| Compound | Symmetry | Case | Functional | Remark | Result | experiment |
|---|---|---|---|---|---|---|
| rock-salt BrNa | Fm$\bar{3}$m | - | DFT (PBEsol) | - | hole eff. mass (directional harmonic avg.) 0.947 m₀; modulus of rigidity (Hill average) 12.33 GPa; E$_{VRH}$ 31.17 GPa; C$_{11}$ 47.36 GPa; C$_{12}$ 9.42 GPa | shear modulus 11.6 GPa, Young's modulus 28 GPa (cubic, polycrystal, 293 K), C11 48 GPa (4.2 K), C12 9.7 GPa (rock-salt, single crystal, 293 K) |
| AgIr$_2$Rh | P3m1 | - | DFT (r2SCAN) | without LO-TO splitting | top zone-centre optical mode 218 cm⁻¹ | - |
| GeSi$_4$Sn | I$\bar{4}$m2 | +3% biaxial strain in the (001) plane | TASK | - | calculated direct gap E$_g$,dir 0.315 eV | - |
| rosiaite (O$_6$PbSb$_2$) | - | +2% biaxial strain in the (0001) plane | DFT (PBEsol) | - | hole eff. mass (directional harmonic avg.) 0.698 m₀; E$_{strain}$ 9.382 meV per atom; mean in-plane normal stress in the tension-positive convention 5.217 GPa | - |